Simulation summary

- NaGd3F10 (R3): PBE maximum local moment m$_{max}$ 6.82 Bohr magnetons, saturation magnetisation μ_0M_s 0.44 T, energy change from FM to the most stable non-FM ordering 0.0 meV per magnetic atom
- FeVMoO$_{7}$ (P$\bar{1}$, no. 2): r²SCAN maximum local moment m$_{max}$ 3.88 Bohr magnetons, saturation magnetisation μ_0M_s 0.00 T, energy change from FM to the most stable non-FM ordering -13 meV per magnetic atom [measured: ordered moment 4 μB (for Fe, at 4 K, by neutron diffraction)]